NiCoGeSi (space group P21/m) / PBEsol / density of states within about 0.2 eV of the Fermi level: 0.367 states/eV per atom
NiAs, (11-20)-oriented film, about 7 Å thick, with Cr for the outermost Ni / PBEsol / density of states within about 0.2 eV of the Fermi level: 0.799 states/eV per atom / spin polarisation near the Fermi level: -1.38 % / largest spin moment on one atom: 1.128 μB
Bi2Te2S (space group R-3m), isolated sheet, 3 layers / LDA / electron affinity: 4.89 eV
SnZrS4 (space group C2/m), isolated sheet, 2 layers / LDA (remark: doubtful: the gap is so narrow that the bands may be crossed or inverted) / calculated band gap: 0.10 eV
Hf3SeS5 (space group P31m) / PBE+D3(BJ) / hole mass (harmonic mean over directions): 0.575 m_e
In4Ga2Se3S3, sheet / PBE0@PBE / calculated band gap: 2.92 eV
ordered GaTe0.5Se0.5 (space group R3m) / SevenNet-0+D3(BJ) (machine-learned potential) / energy of formation: -0.42 eV per atom
NaTlF2(11-20) (space group R-3m), 3.5 Å film / HSE06@PBE / calculated smallest direct gap: 5.258 eV
InGaAsSb (space group Pmm2), Pb substituting for Ga, 1 in 8 / r2SCAN / substitution energy: 1.05 eV
L12 Au3Li(111), 9.2 Å film / RPBE+D3 (remark: doubtful: it includes the strain energy of another functional's geometry) / surface energy: 1.45 J/m²
SnGe2N4 (space group Pm) / PBEsol (remark: doubtful) / hole mass (harmonic mean over directions): 1.850 m_e
ZrN(10-10) (space group P63/mmc), 5.5 Å film / PBEsol / work function: 3.87 eV [lab value: ZrN (Fm-3m): work function = 3.9 eV]
Sn2WNbS8 (space group Cm) / PBE+D3(BJ) / mean spacing of the layers: 5.751 Å
ordered Hf0.5Ti0.5Si(010) (space group Pmc21), 15.3 Å film / PET-OMat-S (machine-learned potential) / surface energy: 2.24 J/m²
tetragonal TiSrO3(100) (space group I4/mcm), 5.6 Å film / HSE06 / calculated band gap: 4.66 eV [lab value: TiSrO3 (perovskite, I4/mcm): band gap = 3.25 eV (single crystal, 8 K, time-gated photoluminescence)]
GeSe, sheet / vdW-DF-cx / electron affinity: 3.45 eV
In2PN (space group P-4m2) / HSE03 / calculated gap between filled and empty levels: 0.000 eV
α-cristobalite SiO2 (space group P41212), neutral silicon monovacancy, 24-atom cell / PBEsol / mean outward shift of the defect site's first shell of neighbours: -0.212 Å / largest shift of a host atom: 0.571 Å
MoSiC2(11-20) (space group P63mc), 4.6 Å film / PBEsol / mean distance to the nearest neighbour: 1.864 Å / distance between the film's outermost nuclei: 3.246 Å / shortest distance between two atoms: 1.807 Å
TaTiC2(11-20) (space group R-3m), 6.2 Å film / WC (remark: doubtful: it includes the strain energy of another functional's geometry) / surface energy: 3.98 J/m²
ReRu (space group R-3m), (11-20) surface, 9.5 Å film / PBEsol+SOC / density of states within about 0.2 eV of the Fermi level: 1.009 states/eV per atom
PtCoRu2Si8 (space group P2/m) / LDA / volume: 14.2 Å³ per atom
Co9S8 (space group I4/mmm), zinc substituting for cobalt (7-fold site), 1 in 18 / WC / density of states within about 0.4 eV of the Fermi level: 0.529 states/eV per atom
ordered Ge0.5Si0.5O2(010) (space group Cmmm), 9.2 Å film / PBEsol / surface energy: 1.26 J/m²
ordered Ge0.5Si0.5P (space group Cm) / PET-MAD-S 1.6 (machine-learned potential) / volume: 16.8 Å³ per atom
HgCd2S2Se (space group Cm) / PBE / calculated band gap: 0.51 eV
thortveitite-type In2Si2O7(110), 10.4 Å film / PBE+D3(BJ) / electron affinity: 5.15 eV
Al4Sr (space group I4/mmm), sodium substituting for strontium, 1 in 5 / PET-OMat-S (machine-learned potential) / substitution energy: 1.47 eV
Al3NiPt(11-20) (space group P3m1), 6.2 Å film / PBE / mean distance to the nearest neighbour: 2.472 Å / distance between the film's outermost nuclei: 4.247 Å / shortest distance between two atoms: 2.405 Å
ordered Zr0.5Ti0.5PCl, isolated sheet / LDA (remark: doubtful) / ionization potential: 6.56 eV
AlB2(11-20) (space group P6/mmm), 9.0 Å film / rev-vdW-DF2 / work function: 4.97 eV
In2PAs (space group R-3m) / PBEsol / volume: 21.4 Å³ per atom